Computed values

SnSSe (110) surface (#216), 9.4 Å film
functional: WC
electron affinity χ: 5.15 eV

Ba2Zn2SiSn (#187)
functional: DFT (r2SCAN)
formation energy per atom: -0.53 eV/atom

Mg2Tl (#189)
functional: hybrid DFT (HSE06)
theoretical energy gap: 0.00 eV

ordered W0.5Mo0.5Ge2 (#65), neutral Mo vacancy (VMo), 36-atom cell
functional: hybrid DFT (HSE06)
density of states within about 0.4 eV of the Fermi energy: 0.129 states/eV per atom

Y2MnFe3Ge4 (#21)
functional: DFT (r2SCAN)
density of states within about 0.4 eV of the Fermi energy: 0.557 states/eV per atom
DOS spin polarization near EF: -5.24 %
maximum spin magnetic moment on a single atom: 3.144 μB

In3S4 (#12)
functional: r2SCAN+D3(BJ)
density of states within about 0.4 eV of the Fermi energy: 0.167 states/eV per atom

SrLa4Se5 (I4/mmm), (110) surface, 9.1 Å film
functional: DFT (PBEsol)
surface energy: 0.54 J m-2

SnAu2SbBi2 (Cm)
functional: DFT (PBEsol)
density of states within about 0.4 eV of the Fermi energy: 0.360 states/eV per atom

TiCr3Te8 (#166)
functional: PBEsol+DMFT
theoretical energy gap: 0.00 eV

In4Bi (001) surface (#12), 11.0 Å film
functional: HSE12s
theoretical energy gap: 0.00 eV

α-MoB2, substitutional Ta on the Mo site (TaMo), 1 in 8
functional: PBEsol+SOC
density of states within about 0.4 eV of the Fermi energy: 0.474 states/eV per atom

chalcopyrite MgSiP2
functional: DSH
theoretical max. energy gap near EF: 2.209 eV
theoretical electronic gap between occupied and empty levels: 2.209 eV
measured: band gap = 2.2 eV

TaMn2S6 (C2/m)
functional: v2-sregTM
density of states within about 0.2 eV of the Fermi energy: 0.394 states/eV per atom
DOS spin polarization near EF: -80.35 %
maximum spin magnetic moment on a single atom: 2.628 μB

SrCuAs (#129)
functional: SevenNet-l3i5 (machine-learned potential)
average volume per atom: 22.3 Å3/atom

GaS2 (P-1), sheet, 2 layers
functional: rVV10
electron affinity χ: 4.23 eV

MgNiP (#194), substitutional Se on the P site (SeP), 1 in 8
functional: DFT (r2SCAN)
unit-cell edge length a: 3.757 Å
c: 7.390 Å
average distance from the dopant site to its 3 nearest neighbors: 2.266 Å
relative variation of the volume per atom: 1.415 %

Sr2MoO4 (#69)
functional: DFT (r2SCAN)
average volume per atom: 14.1 Å3/atom

K2VCl3F (Immm), S substituting for Cl (next to 1 V), 1 in 15
functional: DFT (r2SCAN)
remark: not the ground state
net magnetic moment of the simulation cell (spin only): 14 μB
maximum spin magnetic moment on a single atom: 2.363 μB

Co14Al23Ge (#1)
functional: HSE03
density of states within about 0.4 eV of the Fermi energy: 0.277 states/eV per atom

Ti10Ga3As3 (#189), neutral Ga-on-Ti antisite (GaTi) (next to 3 As, 3 Ga and 2 Ti), 48-atom cell, from the pure elements
functional: hybrid DFT (HSE06)
remark: doubtful: it includes the strain energy of another functional's geometry
defect formation energy: 1.79 eV

CuGeP2 (#122)
functional: DFT (PBEsol)
remark: without LO-TO splitting
top zone-centre optical mode: 357 1/cm

InAlO3 (100) surface (#62), 10.5 Å film
functional: TASK
theoretical minimum direct energy gap: 3.366 eV

BaSr2CaZr2Ti2O12 (#160)
functional: hybrid DFT (HSE06)
remark: doubtful: it includes the strain energy of another functional's geometry
ΔE_mix vs. R3m BaSr3Zr2Ti2O12 and R3m BaCa3Zr2Ti2O12: 0.241 meV atom⁻¹

Ti3NSe (#63), substitutional Te on the Se site (TeSe), 1 in 6
functional: hybrid DFT (HSE06)
energy of substitution: 1.56 eV